When tantalum nitride in P6$_3$mc, no. 186 is calculated with r2SCAN+SOC, the mean atomic volume is 12.9 Å³/atom. Measurements on TaN (P6/mmm) find a volume of 11.31 Å³/atom (diffraction).
When CrMo$_2$Hf$_3$N$_6$ in P3m1, no. 156 (-1% uniaxial deformation along [11-20]) is calculated with SevenNet-l3i5 (machine-learned potential) (remark: not the ground state), the mean atomic volume is 10.8 Å³/atom.